DFT results

We ran r2SCAN+rVV10 on KSi₂P₃ (space group C2/c, no. 15) and found that its cohesive energy E_coh is 3.97 eV atom⁻¹.
We ran r2SCAN0 on Cr5Si3 (space group I4/mcm) and found that its spin magnetic moment μS on the chromium atom is 3.67 μ_B and its spin magnetic moment μS on the silicon atom is 0.33 μ_B.
When NiSO₄ (space group Cmcm, no. 63) is calculated with r2SCANh (remark: in its own antiferromagnetic order), the net magnetization is 0.0 μ_B/atom.
When cassiterite (SnO₂) is calculated with GGA-PBE, the ΔHf is -1.6 eV atom⁻¹. Experimentally, SnO2 (P42/mnm) has a formation enthalpy of -581 kJ/mol, or -2.01 eV/atom (tetragonal, 293 K).
We ran B3LYP on KPb₂Cl₅ (space group P2₁/c, no. 14) (remark: without LO-TO splitting) and found that its highest phonon wavenumber at q = 0 (without LO–TO splitting) is 217 cm⁻¹.
When D022 VAl₃ is calculated with AM05, the net magnetization is 0.0 μ_B/atom.
We ran GGA-PBEsol on Bi₁₂TiO₂₀ (space group I23, no. 197) and found that its unit-cell parameter a is 10.144 Å. Experiment gives Bi12TiO20 (I23) a = 10.176 Å (γ, bcc sillenite).
When Li₂In₂GeSe₆ (space group Cc, no. 9) is calculated with r²SCAN, the unit-cell parameter a is 12.859 Å, the b lattice parameter is 7.535 Å, the c-axis length is 12.788 Å and the angle β between lattice vectors a and c is 109.78 degrees. As measured, Li2In2GeSe6 (Cc) has a = 12.723, b = 7.453, c = 12.67 Å (single crystal, 296 K, single-crystal diffraction, on the paper's own axes).
We ran revPBE on chalcopyrite AgAlSe₂ and found that its unit-cell parameter a is 6.098 Å and its c-axis length is 11.181 Å. As measured, it has a = 5.968, c = 10.77 Å (chalcopyrite, 298 K).
When Nb₂CAs MAX phase (space group P6₃/mmc, no. 194) is calculated with r²SCAN, the aggregate shear modulus is 130 GPa, the isotropic Young's modulus is 325 GPa, the ν (polycrystalline) is 0.250, the elastic constant C11 is 350 GPa, the elastic constant C12 is 120 GPa and the elastic constant C13 is 160 GPa.
When eitelite Na₂Mg(CO₃)₂ is calculated with optB88-vdW, the cell volume per atom is 10 Å³/atom. In the lab, it shows a volume of 10.54 Å³/atom (diffraction).
We ran PBE0 on TaCl₅ (space group C2/m, no. 12) and found that its cell volume per atom is 35 Å³/atom. Experimentally, TaCl5 (C2/m) has a volume of 26.38 Å³/atom (193 K, diffraction).
When cubic FeS₂ is calculated with LAK, the cell volume per atom is 18 Å³/atom. In experiments on it, the volume is 13.25 Å³/atom (295 K, diffraction).
We ran AM05 on Pd₂ZrGa (space group Fm3̄m, no. 225) and found that its unit-cell parameter a is 6.364 Å. In experiments on it, a = 6.375 Å (polycrystal, powder XRD).
We ran MS2 on Ni₂ZrSn (space group Fm3̄m, no. 225) and found that its cell volume per atom is 15 Å³/atom. Experiment gives Ni2ZrSn (Fm-3m) a volume of 15.45 Å³/atom (diffraction).
We ran GGA-PBEsol on 3R-ZrCl2 (space group R3m) and found that its cell volume per atom is 22 Å³/atom. Experimentally, it has a volume of 21.33 Å³/atom (diffraction).
We ran SCAN on α-InCl (space group P2₁3, no. 198) and found that its cell volume per atom is 29 Å³/atom. Measurements on it find a volume of 29.56 Å³/atom (diffraction).
When zincblende BeS is calculated with GGA-PBEsol, the cell volume per atom is 14 Å³/atom.
When CoP₃ skutterudite is calculated with optB88-vdW, the cell volume per atom is 15 Å³/atom. As measured, CoP3 (Im-3) has a volume of 14.33 Å³/atom (diffraction).
When Fe2P-type Ni₂P is calculated with GGA-PBE, the spin magnetic moment μS on the nickel atom is 0.00 μ_B.
When CdI2-type NiTe₂ is calculated with r2SCAN+D4, the unit-cell parameter a is 3.851 Å and the c-axis length is 5.305 Å. Experiment gives it a = 3.89, c = 5.286 Å (CdI2 type, second preparation, X-ray powder diffraction).
When stibiocolumbite (NbSbO₄) is calculated with r2SCAN+D3, the ΔHf is -2.3 eV atom⁻¹.
We ran SCAN on olivine Mg₂SiO₄ and found that its cell volume per atom is 10 Å³/atom. Measurements on it find a volume of 10.34 Å³/atom (296 K, diffraction).
We ran HSEsol on Ca2N (space group R-3m) and found that its ΔHf is -0.8 eV atom⁻¹.